crystal & space group & system & measured & method & calculated minimum direct energy gap [eV] \\
\hline
AuCl$_4$Sc & C2/m & 6 GPa & - & HSE06 & 2.134 \\
Ba$_2$O$_6$PbTi & P4/mmm & 8 GPa & - & HSE06 & 2.668 \\
parascandolaite (potassium magnesium trifluoride) & - & biaxially strained by +3.6% in the (001) plane & - & PBE & 6.920 \\
cubic lead hafnate & - & - & PbHfO3 (perovskite, Pbam): band gap 3.4 eV (optical measurement) & LDA (VWN) & 2.376 \\
K$_2$NbO$_6$Ta & Fm-3m & - & - & PBE & 1.805 \\
TiGe & F-43m & - & - & PBEsol0 & 1.245 \\
GaLuO$_3$ & P3m1 & biaxially strained by -2.4% in the (0001) plane & - & RPBE+D3 & 0.931 \\
ordered GaP$_{0.5}$As$_{0.5}$ & P-4m2 & ε$_{biax}$ = +1% in the (100) plane, all other strains zero & GaP0.5As0.5 (alloy, F-43m): smallest direct gap 2.04 eV (polycrystal, 1e+17 carriers per cm³, 300 K, electroreflectance) & HSE06@PBE & 1.738 \\
SSeZr & P3m1 & - & - & GW (G₀W₀@PBE) & 2.033 \\
MgTiO$_3$ (magnesium metatitanate) & Pm-3m & - & MgTiO3 (geikielite, R-3): band gap 3.7 eV & SCAN & 2.925 \\
ordered Hf$_{0.5}$Ti$_{0.5}$O$_2$ & P-4m2 & - & - & HSE06 & 3.921 \\
ordered Sc$_{0.6}$Al$_{0.4}$N & R-3m & biaxially strained by +2.4% in the (0001) plane & - & mBJ & 2.561 \\
Cs2AgYCl6 & Fm-3m & - & - & PBEsol & 3.976 \\
In2AlPAs2 & Cm & - & - & LDA & 0.657 \\
ordered Sn$_{0.2}$Si$_{0.8}$C & R3m & biaxially strained by -0.5% in the (0001) plane & - & PBE & 2.500 \\
K$_3$NbO$_9$Ta$_2$ & P4/mmm & biaxially strained by +1% in the (110) plane & - & HSE06@PBE & 4.067 \\
Li$_3$Bi (lithium bismuthide) & P6$_3$/mmc & - & - & SCAN & 1.118 \\
BaHfO$_6$SrZr & F-43m & - & - & HSE06@PBE & 5.298 \\
cubic perovskite sodium tantalum oxide & - & 4 GPa & NaTaO3 (perovskite, Pnma) at ambient pressure: band gap 4.0 eV (powder, solid-state synthesis at 850 °C) & HSE06@PBE & 4.930 \\
Hg$_2$Se$_3$Te$_3$Zn$_4$ & P3m1 & - & - & HSE06 & 0.279 \\
Ta2O5 & Cmmm & +1.6% biaxial strain in the (001) plane & unstrained Ta2O5 (Amm2): band gap 4.0 eV (powder, diffuse reflectance) & HSE06@PBE & 4.620 \\
CdIn$_4$O$_8$Zn & F-43m & +1.5% [001] uniaxial strain & - & HSE06@PBE & 2.607 \\
MgCdGa2Al2O8 & Imm2 & -2% uniaxial strain along [100] & - & HSE06@PBE & 4.445 \\
MgZnO2 & P3m1 & - & MgZnO2 (alloy, P63mc): band gap 4.5 eV (film) & GW (G₀W₀@PBE) & 3.412 \\